DFT results

Rb2NaAgTi2O6 in C2, +4.5% shear strain between [001] and [010] | PBEsol | strain energy per atom 2.245 meV/atom | tangential stress 1.110 GPa
magnesite (MgCO3), +1% equibiaxial strain in (0001) | PET-MAD-S 1.6 (machine-learned potential) | mean atomic volume 9 Å³ per atom [experiment: unstrained MgCO3 (R-3c): volume = 9.30 Å³/atom (diffraction)]